rock-salt ZnO, -1% [111] uniaxial strain by rigid-ion Morse (force field) => volume 9.0 Å³/atom [experimental value: unstrained ZnO (P63mc): volume = 11.90 Å³/atom (293 K, diffraction)]
AgCuN$_{2}$C$_{2}$O$_{2}$ (P$\bar{1}$), 0% unlike-species pairs, P$\bar{1}$ ordering by DFT-LDA (remark: doubtful: it includes the strain energy of another functional's geometry) => energy relative to the C2/m order -36.79 meV/atom
GeSi$_{5}$ (Fmm2) by MACE-MPA-0 (machine-learned potential) => formation energy 0.11 eV/atom
Mo$_{14}$NbTi (Cmmm) by DFT-LDA => density of states within about 0.4 eV of the Fermi level 0.603 states/eV per atom
ZrCu$_{2}$O$_{3}$ (P2$_{1}$/m) by rVV10 => lowest optical phonon at the zone centre (negative if imaginary) -79.33 cm⁻¹
CrLaCl$_{2}$F$_{4}$ (I4/mmm), ferromagnetic (101) planes stacked antiferromagnetically by GGA-PBEsol => calculated band gap 1.66 eV
Hf$_{2}$FeKO$_{6}$ (Amm2) by r2SCAN+rVV10 (remark: not the ground state; doubtful) => electron effective mass 5.05 m_e
Ru$_{3}$Hf$_{2}$N$_{5}$ (I4/mmm) by GGA-PBEsol (remark: doubtful: two programs disagree under PBEsol) => largest spin moment on one atom 0.907 μB
epsilon-NbN (P63/mmc), at 1.5 GPa, started as P63/mmc by r2SCAN meta-GGA => calculated band gap 0.00 eV [experimental value: NbN (phase not stated) at ambient pressure: band gap = 0 eV (a metal, no gap)]
Bi$_{2}$SnHg (Fm$\bar{3}$m), at a pressure of 1.5 GPa by r2SCAN meta-GGA (remark: doubtful) => density of states within about 0.2 eV of the Fermi level 0.628 states/eV per atom, mean Fermi velocity 8.740 10⁵ m/s
merenskyite (PdTe$_{2}$), +1.5% (10$\bar{1}$0) biaxial strain by PET-OMat-S (machine-learned potential) => energy relative to the unstrained cell 2.703 meV/atom, mean in-plane stress, positive in tension 1.112 GPa
PbCuLa (P6$_{3}$mc) by HSE06 hybrid DFT => volume 25.6 Å³/atom
MnB$_{4}$ (Pnnm), +1% (100) biaxial strain by MS0 => calculated band gap 0.00 eV
CoFeAl (I4mm) by GGA-PBEsol => calculated band gap 0.00 eV
LaMgPS (R-3m) by r2SCAN meta-GGA => elastic constant C33 85.31 GPa, elastic constant C44 42.11 GPa, Poisson's ratio (Hill average) 0.305, longitudinal speed of sound in a polycrystal 5.135 km/s, transverse speed of sound in a polycrystal 2.719 km/s, elastic Debye temperature 311.2 K
B20 MnSi, +1% (110) biaxial strain, out-of-plane dimension fixed by GGA-PBEsol => mean distance to the nearest neighbour 2.280 Å, shortest distance from Si to its first shell of neighbours 2.274 Å, longest distance from Si to its first shell of neighbours 2.799 Å